First-principles data

[r2SCAN0] soda niter (NaNO₃): theoretical band gap = 6.43 eV
[r2SCAN+U] cesium sodium cerium fluoride Cs₇Na₅Ce₄F₂₄ in R3m: theoretical band gap = 2.26 eV
[an optimally tuned hybrid with spin-orbit coupling] tetragonal BiOI: theoretical band gap = 2.33 eV [experiment: band gap = 1.89 eV (298 K, indirect, optical absorption)]
[HSE06 hybrid DFT] chalcopyrite GaCuS₂ in I-42d: theoretical least direct gap = 2.14 eV [experiment: band gap = 2.38 eV (chalcopyrite, 298 K)]
[r2SCAN meta-GGA] Rb2Cr3S4 in Cm: volume = 25.3 Å³ per atom
[HSE06 hybrid DFT] Li₃PO₂F₄ in Ama2: theoretical least direct gap = 8.23 eV, density = 2.16 g/cm³, energy above competing phases = 55 meV/atom
[r2SCAN meta-GGA] HoTh2As3 in I4/mmm (remark: 4f levels left out): theoretical band gap = 0.00 eV
[r2SCAN meta-GGA] lithium nickel fluoride Li₂NiF₄ in P4₁22: energy of formation = -2.78 eV per atom
[r2SCAN meta-GGA] silver actinium oxide AgAcO₂ in R-3m: volume = 21.2 Å³ per atom
[r2SCAN+rVV10] KSiBO4 in R-3m: shear modulus = 60.2 GPa, Young's modulus = 151 GPa
[r2SCAN+rVV10] cubic perovskite EuCsF₃ (remark: the magnetic order is undecided): net moment = 1.40 μB per atom
[r2SCAN meta-GGA] cobalt titanium fluoride CoTiF₆ in R-3: density = 3.53 g/cm³, energy above competing phases = -48 meV/atom, cohesive energy = 4.99 eV/atom
[r2SCAN meta-GGA] ferroelectric CsH₂PO₄: volume = 14.7 Å³ per atom [experiment: volume = 14.64 Å³/atom (diffraction)]
[r2SCAN+rVV10] RbBiSe2 in R-3m: energy given off on taking up O2 = 3.20 eV per molecule, mass that the first step takes up as O2 = 6.2 %
[r2SCAN meta-GGA] OII-HfO₂: volume = 9.8 Å³ per atom [experiment: HfO2 (P21/c): volume = 11.53 Å³/atom (diffraction)]
[DFT (PBE)] UTeSe in P4/nmm: energy of formation = -0.79 eV per atom
[DFT (PBE)] MnSb2Te4 in R-3m: theoretical band gap = 0.52 eV
[r2SCAN+rVV10] rubidium manganese antimonide RbMnSb in P4/nmm: largest atomic moment = 4.28 μB, magnetisation = 0.00 T, lead of parallel spins over the best other order = -258 meV per magnetic atom [experiment: ordered moment = 4.22 μB (powder, for Mn, 9.9 K, neutron diffraction)]
[DFT (PBE)] bismuth telluride Bi₈Te₃ in R-3m: energy of formation = -0.11 eV per atom
[r2SCAN+rVV10] calcium manganese selenide Ca₄MnSe₅ in R-3m: density = 4.13 g/cm³, energy above competing phases = 28 meV/atom, cohesive energy = 4.61 eV/atom
[HSE06 hybrid DFT] BAsO₃ in R3: theoretical band gap = 5.43 eV
[HSE06+D3] VPS3 in C2/m: volume = 18.3 Å³ per atom
[r2SCAN meta-GGA] CeLu in R-3m (remark: the magnetic order is undecided): net moment = 0.00 μB per atom
[optB86b-vdW] TeOBr₂Cl₂ in P1: energy of formation = -0.50 eV per atom